KMn2AsS in Cmcm was studied in r²SCAN, where its volume equals 23 Å³ per atom. AcAl2Ge2 in I4/mmm was studied in r²SCAN, where its enthalpy of formation equals -0.4 eV/atom. Na2La2ZnO5 in P3m1 was studied in HSE06, where its enthalpy of formation equals -2.4 eV/atom. Within r²SCAN, ReCoP in Pnma is found to have a volume of 12 Å³ per atom. BaSr(BH4)3Cl in Cmcm was studied in r²SCAN, where its computed direct gap E_g^dir equals 6.18 eV. Co2PdBe2 in I4/mmm was studied in r²SCAN (remark: the magnetic order is undecided), where its net magnetic moment μ equals 0.6 μB per atom. LaB3O6 in C2/c was studied in r²SCAN, where its net magnetic moment μ equals 0.0 μB per atom. CsAlGeO4 in I-4 was studied in GGA-PBE, where its theoretical density equals 3.75 g/cm³ and its atomisation energy per atom equals 5.10 eV/atom. Within r²SCAN, NdCo2Ge2 in I4/mmm is found to have an enthalpy of formation of -0.5 eV/atom. KNaCuAs in Pmmn was studied in r²SCAN, where its net magnetic moment μ equals 0.0 μB per atom. BiMnO3 in C2/c (double counting: following, kelvin: 600) was studied in PBEsol+DMFT at 600 K, where its relative spectral weight of the magnetic ions at the poorer edge of that gap equals 63 %. Within r²SCAN, La2FeSb4 in P-4m2 is found to have a volume of 29 Å³ per atom. Within r²SCAN, KMn2RhO6 in P63/mcm is found to have an enthalpy of formation of -1.8 eV/atom. Within r²SCAN, GdPdPb in P-62m is found to have a B_0 of 90 GPa. Within HSE06, LiH2(BH4) in Fdd2 is found to have a computed E_g of 7.3 eV. CaMn4Fe3O12 in Im-3 (transition: Curie) was studied in PBE linear response, where its Weiss constant θ from linear-response J_ij equals -441 K. Within r2SCAN+U+rVV10 fit to orders, mean field, TiVBr2Cl2 in P2/c (transition: Néel) is found to have a MFA antiferromagnetic transition temperature T_N by energy-mapping analysis of 545 K. Within HSEsol, BaPtF6 in R-3 is found to have an enthalpy of formation of -2.6 eV/atom. Within r²SCAN, Cs3OH(OH)2·2H2O in Amm2 is found to have a net magnetic moment μ of 0.0 μB per atom. Sn2P2S6 in P-1 was studied in r2SCAN+rVV10, where its volume equals 25 Å³ per atom. When Sn2P2S6 (P21/c) is measured, the volume is 22.66 Å³/atom (diffraction). K2LiCuF6 in Fm-3m was studied in a test of r2SCAN's magnetic order (no splitting calculated), where its mean altermagnetic spin-splitting energy calculated with the HSE06 hybrid functional equals 0.000 eV. Pt4Zn5Ga3 in P-43m was studied in r²SCAN, where its theoretical density equals 10.60 g/cm³, its atomisation energy per atom equals 3.72 eV/atom and its electronic density of states at the Fermi level N(E_F) equals 0.378 per eV per atom. LiLuW2O8 in I-4 was studied in r²SCAN, where its enthalpy of formation equals -2.7 eV/atom. Within r²SCAN, PbCd2Se4 in P-3m1 is found to have an enthalpy of formation of -0.4 eV/atom. LiGdO2 in Pnma was studied in r²SCAN, where its enthalpy of formation equals -3.1 eV/atom. Within r2SCAN+rVV10, BeP2O4F4 in I-4 is found to have a theoretical density of 1.25 g/cm³, an energy relative to competing phases of 10 meV/atom and an atomisation energy per atom of 5.09 eV/atom. Within r2SCAN+rVV10, NpAuSn in F-43m is found to have a theoretical density of 11.72 g/cm³ and an atomisation energy per atom of 4.66 eV/atom. Within r²SCAN, KAsO3 in R-3 is found to have a net magnetic moment μ of 0.0 μB per atom. Within r²SCAN, Mg2ZnP2 in P-3m1 is found to have an enthalpy of formation of -0.6 eV/atom. Ba2HgPdO4 in P4/mmm was studied in r²SCAN, where its net magnetic moment μ equals 0.0 μB per atom. rocksalt EuO was studied in r²SCAN, where its volume equals 16 Å³ per atom. In experiments on EuO (Fm-3m), the volume is 17.01 Å³/atom (diffraction). Within r²SCAN, Mn3CoRh2As3 in Amm2 is found to have a net magnetic moment μ of 1.2 μB per atom.